| Formula | Space group | System | observed | Functional | Remark | Result |
|---|---|---|---|---|---|---|
| hexagonal B₂Cl₃I₃ | P6̄ | P = 1 GPa | - | rev-vdW-DF2 | - | theoretical E_g (direct) 2.575 eV |
| MnFe3Co3 | Fmm2 | - | - | HSE06 | doubtful: it includes the strain energy of another functional's geometry | formation energy -0.1 eV atom⁻¹ |
| C6H4F4Br2P2 | P-1 | - | - | r2SCAN+D3(BJ)-ATM | - | formation energy -0.5 eV atom⁻¹ |
| In3Ga4SbAs6 | R3m | - | - | PET-OMat-S (machine-learned potential) | - | formation energy -0.2 eV atom⁻¹ |
| CdIn3Ir4Rh4Al4 | P-43m | - | - | SOGGA | - | near-Fermi-level density of states (DOS, window half-width ≈ 0.4 eV) 0.341 states/eV per atom |
| hexagonal Ba₂GeSnZn₂ | P6̄m2 | [0001] axis strained uniaxially by -1.5% | - | HSE06 | - | theoretical energy gap 0.0 eV |
| orthorhombic AgAu₄PbSn₂ | Pmm2 | - | - | PBEsol | - | theoretical energy gap 0.0 eV |
| chalcopyrite As₂CdSi | - | - | band gap 1.55 eV | HSE06 | - | theoretical E_g (direct) 1.444 eV |
| orthorhombic Al₅Co₂Ni₂Rh | Amm2 | - | - | PET-OMat-S (machine-learned potential) | - | lowest q = 0 optical phonon frequency ν_opt (minus sign if imaginary) 59.04 cm^-1 |
| triclinic CaK₂Se₄Ti | P1̄ | atomic ordering with P1̄ symmetry | - | r2SCAN | - | theoretical energy gap 1.2 eV |
| tetragonal CoMnSi₂Ti | I4̄m2 | - | - | MACE-MPA-0 (machine-learned potential) | - | formation energy -0.5 eV atom⁻¹ |
| Fr2AsOF5 | I4mm | -2.4% uniaxial strain along [110] | - | MVS | - | average electron effective mass 0.69 mₑ |
| Ta2B | I4/mcm | +1.5% uniaxial strain along [100] | unstrained Ta2B (C16 (Al2Cu type), I4/mcm): band gap 0 eV (a metal, no gap) | r2SCAN-L | - | theoretical energy gap 0.0 eV |
| hexagonal AlCuLa | P6̄m2 | - | - | HSE06 | - | theoretical energy gap 0.0 eV |
| monoclinic N₄Sc₂TaZr | P2/m | ε = +2.25% along [001], all other strain components zero | - | r2SCAN | - | near-Fermi-level density of states (DOS, window half-width ≈ 0.2 eV) 0.274 states/eV per atom; E(ε) − E(0) 7.801 meV per atom; uniaxial tensile stress (negative in compression) 9.997 GPa |
| rhombohedral C₅N₄ | R3c | - | - | r2SCAN+D3(BJ) | - | mean atomic volume 14 Å^3/atom |
| monoclinic Cd₅Hg₂STe₆ | Cm | biaxial ε_∥ = +2.4%, (001) plane | - | PET-MAD-S 1.6+D3(BJ) (machine-learned potential) | - | E(ε) − E(0) 5.378 meV per atom; mean biaxial stress (tension positive) 1.080 GPa |
| tetragonal AgAu₈ | I4/mmm | [110] axis strained uniaxially by -0.5% | - | r2SCAN | doubtful: the k-mesh, or the interpolation on it, may be too coarse | lattice constant a 10.45 Å; c-axis lattice parameter 2.904 Å; mean NN distance 2.847 Å; distance from gold to the closest atom in its first coordination shell 2.844 Å; d_max from Au to its first coordination shell 2.904 Å; avg. transverse strain ε_T 0.136 % |
| trigonal HfPt₂S₂Se₄ | P3m1 | - | - | r2SCAN+D3(BJ) | - | mean atomic volume 22 Å^3/atom |
| rhombohedral CoF₆Sc | R3̄ | - | - | PBEsol+SOC | - | net magnetic moment μ 0.5 Bohr magnetons per atom |
| trigonal Se₅Sn₃TeZn₃ | P3m1 | - | - | TASK | - | directional harmonic mean hole mass ⟨1/m_h*⟩⁻¹ 0.767 mₑ |
| tetragonal C₂CrHf₄N₃ | I4mm | in the Ti₄CrC₂N₃ lattice | - | HSEsol | - | near-Fermi-level density of states (DOS, window half-width ≈ 0.2 eV) 0.212 states/eV per atom; spin polarization near E_F 22.88 %; largest single-site spin moment (m_max) 2.195 μB |
| MnGaAl3 | Imma | spins alternating (110) planes | - | r2SCAN | - | net magnetic moment μ 0.0 Bohr magnetons per atom |
| PbSiTeO6 | P-6c2 | - | - | mBEEF | - | directional harmonic mean hole mass ⟨1/m_h*⟩⁻¹ 0.708 mₑ |